DFT results

Formula  Space group  Case  experiment  Functional  Remark  Result
ZnTc16Zr4Sc3  No. 156  -  -  linear response in r²SCAN  -  electron-phonon coupling constant λ 1.14
LaYO4  No. 8  -  -  r2SCAN  -  maximum over directions of the r2SCAN lattice thermal conductivity (LTC) at 300 K 9.36 W/mK
SnInPd2  No. 225  (110) surface  -  r2SCAN  -  work function 4.50 eV
Al4LuLiC4  No. 164  -  -  r2SCAN  -  compression modulus 118 GPa
TiYO3  No. 2  -  TiYO3 (Pnma): volume 11.47 Å³/atom (127 K, diffraction)  r²SCAN+U  -  volume per atom 12.6 Å3/atom
TaSn2Pb4SbO13  No. 4  (011) surface  -  r2SCAN  may be polar  surface energy σ 1.02 J/m2
MoPb2O4  No. 114  -  -  r²SCAN+U  -  volume per atom 17.2 Å3/atom
PtLaSi2  No. 63  (111) surface  -  r2SCAN  -  surface energy σ 1.31 J/m2